At the DFT-HSE06 level, AgCuSc2Se4 (I-42m) shows a volume of 26 Å³ per atom. According to vdW-DF-cx, Cl2 Pt1 S2 (C2/m) (remark: doubtful) has a hole mass (harmonic mean over directions) of 0.561 m_e. Experimentally, Au (Fm-3m) has a band gap of 0 eV (a metal, no gap). According to MS2, hcp Au (P63/mmc) has a calculated band gap of 0.0 eV. At the DFT-PBEsol level, Ag1 Y3 Zn2 (P4/mmm) shows an elastic constant C33 of 100.7 GPa, an elastic constant C44 of 41.26 GPa, a Drude plasma energy (mean over directions) of 3.176 eV, a Drude plasma energy (in the basal plane) of 3.362 eV, a Drude plasma energy (along c) of 2.767 eV and a resistivity times mean free path, ρλ (mean over directions) of 17.25 10⁻¹⁶ Ω m². At the PET-MAD-S 1.6 (machine-learned potential) level, Sc2GeS (I-42d) shows an elastic constant C11 of 60.88 GPa, an elastic constant C12 of 61.18 GPa, an elastic constant C13 of 59.78 GPa, an elastic constant C33 of 64.64 GPa and an elastic constant C44 of -11.31 GPa. At the DFT-HSE06 level, Al1 Pd2 Y1 (P4/mmm) shows a bulk modulus of 100 GPa. At the rigid-ion Morse (force field) level, Ge1 O3 Zn1 (Amm2) (+0.8% [010] uniaxial strain) shows an energy relative to the unstrained cell of 0.550 meV/atom and a uniaxial stress, positive in tension of 1.582 GPa. At the DFT-PBEsol level, Ga1 Hf5 N4 (I4/m) (under an applied pressure of 6 GPa) shows a lowest optical phonon at the zone centre (negative if imaginary) of 92.39 cm⁻¹. At the PET-OMAD-S (machine-learned potential) level, Cd1 S1 Se2 Te1 Zn3 (Cm) shows a formation energy of -0.6 eV per atom. At the r2SCAN-L level, Cd3 Se3 Te1 Zn1 (P3m1) shows a hole mass (harmonic mean over directions) of 0.266 m_e. According to DFT-HSE06, PtAu4 (I4/m) has a volume of 17 Å³ per atom. According to DFT-r2SCAN, Cd2SSe (I41/amd) has a volume of 22 Å³ per atom. Experiment gives unstrained As2 Nb1 (C2/m) a volume of 18.01 Å³/atom (295 K, diffraction). At the optB86b-vdW level, As2 Nb1 (C2/m) ((001) plane strained biaxially by +1.5%) shows a volume of 19 Å³ per atom. At the SG4 level, As1 Pd2 Si1 Sr1 (I4mm) shows a formation energy of -0.8 eV per atom. At the DFT-r2SCAN level, Pt3 W1 (P4/mmm) shows a formation energy of -0.2 eV per atom. According to DFT (LDA), ordered Mg0.5Cd0.5Te (I-42d) has a volume of 32 Å³ per atom. According to DFT-PBEsol, As1 B2 N1 (P-4m2) (under an applied pressure of 5 GPa) has a lowest optical phonon at the zone centre (negative if imaginary) of 302.9 cm⁻¹. According to BEEF-vdW, As2 Au1 In3 Te2 (P-4m2) has a volume of 33 Å³ per atom. At the optB88-vdW level, Al1 In3 S4 Se2 (Cm) shows a volume of 29 Å³ per atom. At the GFN1-xTB (tight binding) level, ordered Ga0.75Al0.25N (Amm2) (+1.5% [001] uniaxial strain) shows an energy relative to the unstrained cell of 0.891 meV/atom and a uniaxial stress, positive in tension of 1.503 GPa. At the PET-OMat-S (machine-learned potential) level, Ca2Cu2In (Immm) shows a lowest optical phonon at the zone centre (negative if imaginary) of 77.31 cm⁻¹. According to MACE-MPA-0 (machine-learned potential), In1 Sn1 (Pm-3m) has a volume of 27 Å³ per atom. As measured, ScCo2Sn (Fm-3m) at ambient pressure has a saturation moment per atom of 0.255 μB (at 4.2 or 5 K). At the optB88-vdW+SOC level, L21 ScCo2Sn (under an applied pressure of 5 GPa) shows a magnetic moment of 0.3 μB per atom. According to DFT-PBEsol, C2 La2 Pb3 Si1 W4 (I4mm) has a formation energy of 0.1 eV per atom.